{"formula": "InPS4", "sg": "I-4", "xc": "DFT-PBE", "unit-cell edge length a [Å]": 5.869, "c lattice constant [Å]": 9.119, "observed": "a = 5.59 Å (tetragonal)"}
{"formula": "BaMn2As2", "sg": "I4/mmm, tetragonal", "xc": "DFT-r2SCAN", "unit-cell edge length a [Å]": 4.167, "c lattice constant [Å]": 13.478, "observed": "a = 4.169, c = 13.473 Å (tetragonal ThCr2Si2-type, single crystal, 293 K, single-crystal x-ray diffraction)"}
{"formula": "BaCrO4", "sg": "Pnma", "xc": "r²SCANh", "unit-cell edge length a [Å]": 9.081, "lattice constant b [Å]": 5.528, "c lattice constant [Å]": 7.323, "observed": "a = 9.117, b = 5.526, c = 7.335 Å (powder X-ray diffraction at ambient conditions, on the paper's own axes)"}
{"formula": "Li2In2SiSe6", "sg": "Cc", "xc": "DFT-PBEsol", "unit-cell edge length a [Å]": 12.614, "lattice constant b [Å]": 7.359, "c lattice constant [Å]": 12.552, "unit cell parameter beta [degrees]": 110.13, "observed": "a = 12.621, b = 7.379, c = 12.58 Å (single crystal, 296 K, single-crystal diffraction, on the paper's own axes)"}
{"formula": "Y5Sn3", "sg": "P63/mcm, hexagonal", "xc": "HSE06+D3", "unit-cell edge length a [Å]": 8.812, "c lattice constant [Å]": 6.433, "observed": "a = 8.902, c = 6.536 Å (diffraction)"}
{"formula": "alpha-Mg3Bi2", "sg": "P-3m1", "xc": "r²SCAN+D3", "unit-cell edge length a [Å]": 4.630, "c lattice constant [Å]": 7.343, "observed": "a = 4.64, c = 7.4 Å"}
{"formula": "zincospiroffite (Zn2Te3O8)", "xc": "DFT-r2SCAN", "unit-cell edge length a [Å]": 12.696, "lattice constant b [Å]": 5.192, "c lattice constant [Å]": 11.833, "unit cell parameter beta [degrees]": 99.71, "observed": "a = 12.681, b = 5.2, c = 11.786 Å (single crystal, single-crystal X-ray diffraction, on the paper's own axes)"}
{"formula": "NaSc(SeO3)2", "sg": "Pnma, orthorhombic", "xc": "optB88-vdW", "unit-cell edge length a [Å]": 12.708, "lattice constant b [Å]": 5.544, "c lattice constant [Å]": 8.181, "observed": "a = 12.807, b = 5.465, c = 8.141 Å (298 K, diffraction, on the paper's own axes)"}
{"formula": "L12 TaRh3", "xc": "HSE06+D3", "unit-cell edge length a [Å]": 3.803, "observed": "a = 3.86 Å (L1_2)"}
{"formula": "Cu3Au-type HfRh3", "xc": "AM05", "unit-cell edge length a [Å]": 3.886, "observed": "a = 3.911 Å (Cu3Au type)"}
{"formula": "Cd2Re2O7", "sg": "Fd-3m, cubic", "xc": "r²SCAN+D4", "unit-cell edge length a [Å]": 10.232, "observed": "a = 10.236 Å (phase I, cubic pyrochlore, 250 K, diffraction)"}
{"formula": "α-Sn", "sg": "Fd-3m, cubic", "xc": "DFT-r2SCAN", "unit-cell edge length a [Å]": 6.572, "observed": "a = 6.49 Å (293 K, semiconducting tin)"}
{"formula": "TbInO3", "sg": "P63cm", "xc": "r²SCAN+rVV10", "unit-cell edge length a [Å]": 6.291, "c lattice constant [Å]": 12.252, "observed": "a = 6.319, c = 12.295 Å (hexagonal YMnO3 type)"}
{"formula": "Pd2TiIn", "sg": "Fm-3m", "xc": "PBE+D3", "unit-cell edge length a [Å]": 6.370, "observed": "a = 6.365 Å"}
{"formula": "CsB3O5", "sg": "P212121, orthorhombic", "xc": "revPBE", "unit-cell edge length a [Å]": 6.303, "lattice constant b [Å]": 8.668, "c lattice constant [Å]": 10.171, "observed": "a = 6.213, b = 8.521, c = 9.17 Å (diffraction, on the paper's own axes)"}
{"formula": "SeCl4", "sg": "C2/c, monoclinic", "xc": "vdW-DF2", "unit-cell edge length a [Å]": 16.754, "lattice constant b [Å]": 10.232, "c lattice constant [Å]": 15.073, "unit cell parameter beta [degrees]": 116.78}
{"formula": "A15 Mo3Si", "xc": "rev-vdW-DF2", "unit-cell edge length a [Å]": 4.890, "observed": "a = 4.89 Å"}
{"formula": "B2 LaMg", "sg": "Pm-3m", "xc": "vdW-DF2", "unit-cell edge length a [Å]": 4.028, "observed": "a = 3.965 Å (CsCl type, 298 K)"}
{"formula": "AuCu3-type YbIn3", "xc": "r²SCAN+D4", "unit-cell edge length a [Å]": 4.585, "observed": "a = 4.616 Å (diffraction)"}
{"formula": "chalcopyrite LiGaTe2", "xc": "revPBE", "unit-cell edge length a [Å]": 6.494, "c lattice constant [Å]": 12.094, "observed": "a = 6.338, c = 11.701 Å (chalcopyrite, 300 K, powder XRD)"}
{"formula": "EuOs4Sb12", "sg": "Im-3, cubic", "xc": "B3LYP", "unit-cell edge length a [Å]": 9.480, "observed": "a = 9.319 Å (filled skutterudite)"}
{"formula": "1T-CrTe2", "xc": "optB88-vdW", "unit-cell edge length a [Å]": 3.839, "c lattice constant [Å]": 6.147, "observed": "a = 3.796, c = 6.026 Å (1.6 K, neutron powder diffraction)"}
{"formula": "antifluorite Rb2O", "sg": "Fm-3m", "xc": "BEEF-vdW", "unit-cell edge length a [Å]": 6.960, "observed": "a = 6.74 Å (fluorite, X-ray diffraction)"}
{"formula": "GaF3", "sg": "R-3c", "xc": "optB88-vdW", "unit-cell edge length a [Å]": 4.911, "c lattice constant [Å]": 13.290, "observed": "a = 5.012, c = 12.99 Å (293 K, diffraction)"}